Simulation summary

DFT-PBEsol run on BaSc2La in P4/mmm finished: shear modulus (Hill average) = 15.04 GPa, Young's modulus (Hill average) = 37.54 GPa, elastic constant C11 = 51.02 GPa, elastic constant C12 = -0.26 GPa, elastic constant C13 = 22.69 GPa, elastic constant C33 = 32.02 GPa
DFT (r2SCAN) run on Ba3Sc2Cu2O5S2 in I4/mmm, uniaxial [001] strain of -0.75% (remark: without LO-TO splitting) finished: top optical phonon = 721 cm⁻¹
DFT (r2SCAN) run on MgScTa in I4mm, on the lattice of MgScZr finished: calculated band gap = 0.00 eV
vdW-DF3-opt2 run on Co2Al2Si in P-3m1, uniaxial [0001] strain of -1% finished: volume = 12.7 Å³ per atom
rVV10 run on ε-InSe in P-6m2, +1% uniaxial strain along [11-20] (remark: without LO-TO splitting) finished: top optical phonon = 210 cm⁻¹ [experiment: unstrained InSe (P-6m2): highest zone-centre phonon = 226 cm⁻¹ (Raman scattering)]
PBEsol on HSE06 bands with spin–orbit coupling run on CsLiZnS2 in I-4m2 finished: electron mobility at 300 K (mean over directions) = 98.79 cm²/(V s), electron mobility at 300 K (in the basal plane) = 109.1 cm²/(V s), electron mobility at 300 K (along c) = 78.12 cm²/(V s)
WC run on NaHS in P2_1/m finished: volume = 16.5 Å³ per atom
r2SCAN+rVV10 run on CaYAgZn in F-43m finished: energy of formation = -0.29 eV per atom
DFT (r2SCAN) run on HfNi6Sn in P4/mmm finished: resistivity from phonons at 300 K (in the basal plane) = 17.90 μΩ cm, resistivity from phonons at 300 K (along c) = 19.65 μΩ cm, electron-phonon coupling constant λ = 0.087, electrons' mean free path at 300 K = 18.44 nm
DFT (r2SCAN) run on WGe in P2_13, uniaxial [111] strain of -1.5% finished: density of states within about 0.2 eV of the Fermi level = 0.573 states/eV per atom, energy relative to the unstrained cell = 3.568 meV/atom, uniaxial stress, positive in tension = -4.960 GPa
r2SCAN+D3(BJ)-ATM run on HfO2 in Pmn2_1, +3.38% shear, axes [100] and [010] finished: static permittivity = 20.3 [experiment: unstrained HfO2 (phase not stated): static permittivity = 25 (bulk value)]
PET-MAD-S 1.6 (machine-learned potential) run on Ga2AlAsSb2 in P3m1 finished: bulk modulus = 54 GPa
Tersoff (force field) run on hexagonal-diamond Ge in P63/mmc, -1% uniaxial strain along [1-100] (remark: without LO-TO splitting) finished: top optical phonon = 336 cm⁻¹ [experiment: unstrained Ge (4-layer polytype, P63/mmc): highest zone-centre phonon = 299 cm⁻¹ (powder, Raman)]
rev-vdW-DF2 run on HfRuIrAl in F-43m finished: longitudinal speed of sound in a polycrystal = 5.306 km/s, transverse speed of sound in a polycrystal = 2.983 km/s, elastic Debye temperature = 398.2 K
HSE12 run on L10 ZnPt in P4/mmm finished: calculated band gap = 0.00 eV
r2SCAN+D3(BJ)-ATM run on CaSnO3 in Cmcm, +2% uniaxial strain along [100], other dimensions held finished: lowest optical phonon at the zone centre (negative if imaginary) = 88.17 cm⁻¹, mean electronic relative permittivity = 3.956, long-wavelength refractive index (mean over directions) = 1.989
DFT (LDA) run on BAlPSb in R3m finished: volume = 18.9 Å³ per atom
DFT-PBEsol run on Sr2AuO2Cl in R-3m, at the lattice parameters of Sr2AuO2Br finished: static permittivity = 9.5
vdW-DF3-opt1 run on delafossite YCuO2 in R-3m, +2% biaxial strain in the (11-20) plane finished: energy relative to the unstrained cell = 8.970 meV/atom, mean in-plane stress, positive in tension = 5.069 GPa
r2SCAN0 run on CuInSe2 in Pm, under 0.5 GPa pressure finished: calculated smallest direct gap = 1.760 eV [experiment: CuInSe2 (chalcopyrite, I-42d) at ambient pressure: band gap = 1.04 eV]
r2SCAN+SOC run on InAl4PAs4 in Imm2 finished: volume = 23.4 Å³ per atom
rev-vdW-DF2 run on W4MoAl in P4/mmm finished: density of states within about 0.2 eV of the Fermi level = 1.065 states/eV per atom
DFT-PBEsol run on CsNa4CuO2Se in P4/mmm (remark: doubtful) finished: mean electronic relative permittivity = 3.936, long-wavelength refractive index (mean over directions) = 1.984
Stillinger-Weber (force field) run on Zn4SSe3 in P-43m, under 6 GPa pressure finished: volume = 20.7 Å³ per atom